DFT results

Crystal  Space group  System  Method  Remark  Net magnetic moment [μB per atom]  experiment
FePtPd3Ni3  Pmm2  -  r²SCAN  -  0.87  -
alpha-cobalt metal  P63/mmc  -  r2SCAN+SOC  -  1.73  saturation moment per atom 1.715 μB (single crystal, Magnetic balance from -183 degC up)
orthorhombic NiPdCo2Ru4  Amm2  -  N12  -  0.41  -
hexagonal chromium titanium aluminium carbide  P63/mmc  -  optB88-vdW  -  0.22  -
trigonal VMnCsCl6  P312  -  LDA  -  0.78  -
orthorhombic Al3Co2Fe7  Immm  ordered Immm structure with 33% unlike-atom pairs  PBEsol  -  1.32  -
rhombohedral OsKBr6  R-3m  pressurized to 1 GPa  GAM  -  0.38  -
tetragonal Mn2Ag5Sb  I4/mmm  in the unit cell of Pd5Mn2Sb  HSE06  -  0.00  -
monoclinic MoNbTi2Se8  Cm  +1.5% (100) biaxial strain  rVV10  -  0.08  -
tetragonal Cu3SrO4  P4/mmm  -  r²SCAN  doubtful  0.15  -
monoclinic Co6Ru  C2/m  +1% (100) biaxial strain  BEEF-vdW  -  1.37  -
tetragonal Al5CoFe4  P4/mmm  -  r²SCAN  -  0.30  -
cubic CuCo7  Fm-3m  in the unit cell of Pd7Cu  LDA (VWN)  -  1.57  -
Fe10CoPd  C2/m  +2% uniaxial strain along [010], other dimensions held  PBEsol  -  2.29  -
tetragonal PbRh2Cr  I4/mmm  -  PBEsol  -  0.00  -
CeAg2In  Fm-3m  -  r²SCAN  -  0.17  -